Computed values

VFeIrNi [P-1] by DFT-r2SCAN (remark: doubtful) => lattice parameter a 3.650 angstrom, unit-cell edge length b 3.654 angstrom, unit-cell edge length c 3.723 angstrom, calculated density 11.96 g/cm3, avg. NN distance r_NN 2.582 angstrom, mean bond length at the V site for 12-fold coordination 2.599 angstrom
LiCuO [I4/mmm] by DFT-r2SCAN => lattice parameter a 8.393 angstrom, unit-cell edge length c 3.824 angstrom, calculated density 4.266 g/cm3, avg. NN distance r_NN 1.873 angstrom; vs measured: a = 8.514, c = 3.809 Å (diffraction)
NbMoPd [P4/nmm], under biaxial strain of +2% in the (001) plane by DFT-r2SCAN => lattice parameter a 3.305 angstrom, unit-cell edge length c 9.079 angstrom, calculated density 9.890 g/cm3, avg. NN distance r_NN 2.729 angstrom, smallest first-neighbour distance of palladium 2.708 angstrom, largest Pd–ligand distance in the first coordination shell 3.305 angstrom
LaGeNO2 [Imma] by DFT-r2SCAN => lattice parameter a 5.493 angstrom, unit-cell edge length b 7.552 angstrom, unit-cell edge length c 5.583 angstrom, calculated density 7.386 g/cm3, avg. NN distance r_NN 2.043 angstrom
TiIrGe [P63/mmc] by DFT-r2SCAN => lattice parameter a 4.334 angstrom, unit-cell edge length c 5.472 angstrom, calculated density 11.67 g/cm3, avg. NN distance r_NN 2.580 angstrom
KAlS2 [I-4m2] by DFT-HSE06 => lattice parameter a 3.665 angstrom, unit-cell edge length c 13.55 angstrom, calculated density 2.376 g/cm3, avg. NN distance r_NN 2.532 angstrom
HfTi2O [Cmmm] by DFT-r2SCAN => lattice parameter a 4.628 angstrom, unit-cell edge length b 8.334 angstrom, unit-cell edge length c 3.007 angstrom, calculated density 8.309 g/cm3, avg. NN distance r_NN 2.139 angstrom
CaAuSb [P63mc] by DFT-r2SCAN => lattice parameter a 4.651 angstrom, unit-cell edge length c 8.049 angstrom, calculated density 7.905 g/cm3, avg. NN distance r_NN 2.877 angstrom, smallest first-neighbour distance of gold 2.722 angstrom, largest Au–ligand distance in the first coordination shell 3.542 angstrom
BaSrAg4Ge2Si2 [Amm2] by DFT-r2SCAN => lattice parameter a 6.373 angstrom, unit-cell edge length b 6.388 angstrom, unit-cell edge length c 10.62 angstrom, calculated density 6.591 g/cm3, avg. NN distance r_NN 2.693 angstrom, smallest first-neighbour distance of barium 3.387 angstrom
VRu2 [Immm], under biaxial strain of +1.6% in the (100) plane by DFT-r2SCAN => lattice parameter a 2.674 angstrom, unit-cell edge length b 3.735 angstrom, unit-cell edge length c 8.258 angstrom, calculated density 10.19 g/cm3, avg. NN distance r_NN 2.667 angstrom, smallest first-neighbour distance of ruthenium 2.667 angstrom
EuMnSbF [Pmmn], at 4.5 GPa by DFT-PBEsol => lattice parameter a 4.033 angstrom, unit-cell edge length b 4.090 angstrom, unit-cell edge length c 8.849 angstrom, calculated density 7.910 g/cm3, avg. NN distance r_NN 2.518 angstrom, smallest first-neighbour distance of fluorine 2.440 angstrom
Sr2CdAsSb [Cmc21], +1% biaxial strain in the (010) plane by DFT-HSE06 => lattice parameter a 4.634 angstrom, unit-cell edge length b 17.00 angstrom, unit-cell edge length c 8.116 angstrom, calculated density 5.030 g/cm3, avg. NN distance r_NN 2.943 angstrom, smallest first-neighbour distance of cadmium 2.753 angstrom
Sr2PbSnO6 [P21/c], at 4 GPa by DFT-HSE06 => lattice parameter a 5.730 angstrom, unit-cell edge length b 5.800 angstrom, unit-cell edge length c 9.940 angstrom, calculated density 7.340 g/cm3, avg. NN distance r_NN 2.143 angstrom, smallest first-neighbour distance of tin 2.048 angstrom
BaAl2O4 [Ama2] by DFT-r2SCAN => lattice parameter a 8.808 angstrom, unit-cell edge length b 9.124 angstrom, unit-cell edge length c 5.172 angstrom, calculated density 4.079 g/cm3, avg. NN distance r_NN 1.893 angstrom; vs measured: BaAl2O4 (P63): density = 3.99 g/cm³
MgGaAlSeS2Te [P1], under biaxial strain of +1.6% in the (001) plane by DFT-r2SCAN => lattice parameter a 5.765 angstrom, unit-cell edge length b 6.025 angstrom, unit-cell edge length c 6.529 angstrom, calculated density 3.594 g/cm3, avg. NN distance r_NN 2.372 angstrom, smallest first-neighbour distance of sulfur 2.267 angstrom
Ba2SrO3 [Immm] by DFT-r2SCAN => lattice parameter a 3.813 angstrom, unit-cell edge length b 5.418 angstrom, unit-cell edge length c 11.56 angstrom, calculated density 5.708 g/cm3, avg. NN distance r_NN 2.654 angstrom, smallest first-neighbour distance of barium 2.700 angstrom